Computed values

* L12 Ni3Fe (Pm-3m): DFT (LDA) (remark: doubtful: it includes the strain energy of another functional's geometry) formation energy -0.02 eV/atom
* NNa$_{3}$O$_{3}$ (No. 108): DFT (LDA) computed widest gap near the Fermi level 2.416 eV, computed gap between filled and empty levels 1.085 eV
* ordered Si$_{0.25}$Ge$_{0.75}$O$_{2}$ (No. 143): AM05 electron effective mass 0.52 m_e
* GeSb2SeTe3 (R3m), sheet, 2 layers: r2SCAN+rVV10 (remark: doubtful) electron affinity 4.04 eV
* willemite-II Si3N4 (I-43d), Se substituting for N, 1 in 16: rSCAN (remark: doubtful) net spin moment of the cell 0.481 μB, largest spin moment on one atom 0.023 μB
* N$_{2}$O$_{2}$WZr(010) slab (No. 7), 5.1 Å thick film: DFT-PBE ionization potential 7.24 eV
* SnSSe (P3m1), sheet, 3 layers: DFT (LDA) cleavage energy 0.19 J/m2
* Al$_{2}$Ga$_{3}$NP$_{4}$(11$\bar{2}$0) slab (No. 160), 5.6 Å thick film: DFT-PBEsol surface energy 0.85 J/m2
* ordered AlP$_{0.5}$As$_{0.5}$ (No. 160), neutral antisite Al on the As sublattice (AlAs), 28-atom supercell under +1.2% (0001) biaxial strain ({111} of the parent cubic lattice): DFT (LDA) net spin moment of the cell 1.934 μB, largest spin moment on one atom 0.629 μB
* ordered W$_{0.5}$Mo$_{0.5}$S$_{1.5}$Se$_{0.5}$ (No. 160), substitutional Sb on the Se site (SbSe), -1.5% biaxial strain in the (0001) plane (indexed on the ordered cell), 1 in 4: rev-vdW-DF2 lattice constant a 3.157 Å, lattice constant c 38.47 Å, mean distance from the doped site to its 3 nearest neighbours 2.797 Å, change in volume per atom 1.742 %
* ordered TaSe$_{1.25}$S$_{0.75}$, nanosheet: DFT-PBE work function 5.52 eV
* BiSc$_{3}$SeTe$_{5}$ (No. 8), nanosheet, 2L: PBE+D3(BJ) mean distance to the nearest neighbour 2.814 Å, height between the outermost atoms 17.56 Å, mean spacing of the layers 9.995 Å
* FeV$_{3}$Zr$_{2}$ (No. 166): DFT-PBEsol density of states within about 0.4 eV of the Fermi level 0.980 states/eV per atom
* ordered Ga$_{0.5}$Al$_{1.5}$O$_{3}$ (No. 146): DFT (LDA) computed widest gap near the Fermi level 4.466 eV, computed gap between filled and empty levels 4.466 eV [experimental value: Ga0.5Al1.5O3 (alloy, R-3c): band gap = 7.88 eV (film, XPS energy-loss onset)]
* CsCl-type ruthenium monosilicide, substitutional Ge on the Si site (GeSi), 1 in every 16 substituted: PW91 (remark: doubtful: it includes the strain energy of another functional's geometry) substitution energy 0.84 eV
* ordered Cd$_{0.5}$Zn$_{0.5}$S$_{0.5}$Se$_{0.5}$(11$\bar{2}$0) slab (No. 160), 10.0 Å thick film: HSE06@PBE electron affinity 3.82 eV